- L10 VPt: r2SCAN meta-GGA E_f -0.6 eV per atom
- tin ditelluride (SnTe2) (space group P6_3/mmc, #194): vdW-DF3-opt2 N(E) within ~0.2 eV of EF 0.617 states/eV per atom
- ZrTaC2 (space group P-3m1, #164): r2SCAN meta-GGA room-temperature resistivity 37 μΩ cm
- Ta4Pt (space group R-3m): PET-OMat-S (machine-learned potential) (remark: without LO-TO splitting) highest Γ-point phonon frequency 176 cm⁻¹
- CoPdSi (space group F-43m, #216): HSE06 hybrid DFT (remark: doubtful: a missing or small moment may come from starting with too little spin, or none) N(E) within ~0.2 eV of EF 0.373 states/eV per atom, average band velocity magnitude at EF 7.534 10⁵ m/s
- Ge3SiO8 (space group Pmmm, #47): DFT (PBEsol) Hill-averaged shear modulus GH 148.2 GPa, Hill-averaged Young's modulus 370.1 GPa, Hill-averaged Poisson ratio 0.249, aggregate compressional wave velocity VP 8.795 km s⁻¹, aggregate shear-wave velocity VS 5.084 km s⁻¹
- barium zinc oxide (BaZnO2) (space group Cmcm, #63): r2SCAN meta-GGA lowest q = 0 optical phonon frequency ν_opt (minus sign if imaginary) 82.98 cm⁻¹, mean electronic dielectric constant ε∞ 4.126, directionally averaged long-wavelength refractive index 2.031
- LuAgSSe (space group R-3m, #166), biaxial ε∥ = -1.5%, (11-20) plane: PET-MAD-S 1.6 (machine-learned potential) strain energy 1.836 meV/atom, average of the two in-plane principal stresses (tension taken as positive) -0.879 GPa
- Zn2SeTe (space group Pmn2_1, #31): DFT-LDA (remark: doubtful: it includes the strain energy of another functional's geometry) E_f -0.5 eV per atom
- RuSi2Al6 (space group P-62m, #189): PET-OMat-S (machine-learned potential) (remark: without LO-TO splitting) highest Γ-point phonon frequency 352 cm⁻¹
- cubic diindium trioxide: DFT (PBEsol) (remark: without LO-TO splitting) highest Γ-point phonon frequency 598 cm⁻¹ [observed: highest zone-centre phonon = 636.2 cm⁻¹ (cubic bixbyite, single crystal, 10 K, Raman spectroscopy)]
- Sb4O7 (space group P-1): r²SCAN-L volume 15 A^3/atom